{"formula": "rock-salt YN", "sg": "Fm3̄m", "experiment": "formation enthalpy -71.5 kcal/mol (fcc, 298 K)", "xc": "DFT (r2SCAN)", "ΔH_f [eV/atom]": -1.96}
{"formula": "WRu₂Zn", "sg": "Fm3̄m", "xc": "DFT (r2SCAN)", "ΔH_f [eV/atom]": -0.17}
{"formula": "In₈SbP₇", "sg": "F4̄3m", "xc": "r2SCAN+rVV10", "ΔH_f [eV/atom]": -0.30}
{"formula": "Cu2ZnSiTe2Se2", "sg": "C2", "xc": "r2SCAN+rVV10", "ΔH_f [eV/atom]": -0.33}
{"formula": "Cs3Sb2I9", "sg": "P63/mmc", "xc": "DFT (r2SCAN)", "ΔH_f [eV/atom]": -1.04}
{"formula": "Sr₂GdCu₃O₇", "sg": "Pmmm", "xc": "r2SCAN+U", "ΔH_f [eV/atom]": -2.08}
{"formula": "SrNi4O8", "sg": "R-3m", "xc": "hybrid DFT (HSE06)", "ΔH_f [eV/atom]": -1.26}
{"formula": "K₂S", "sg": "Fm3̄m", "experiment": "formation enthalpy -380.6 kJ/mol (powder, 298.15 K, National Bureau of Standards selected value from evaluated thermochemical measurements)", "xc": "r2SCAN+rVV10", "ΔH_f [eV/atom]": -1.27}
{"formula": "LiCaGe₂", "sg": "Pnma", "xc": "DFT (r2SCAN)", "ΔH_f [eV/atom]": -0.58}
{"formula": "In₂GeTe", "sg": "I4̄2d", "xc": "DFT (r2SCAN)", "ΔH_f [eV/atom]": -0.25}
{"formula": "Th3Sn2N2", "sg": "C2/m", "xc": "r2SCAN+rVV10", "ΔH_f [eV/atom]": -1.37}
{"formula": "Li₈La₄TiNb₇O₂₈", "sg": "Cm", "xc": "DFT (r2SCAN)", "ΔH_f [eV/atom]": -3.02}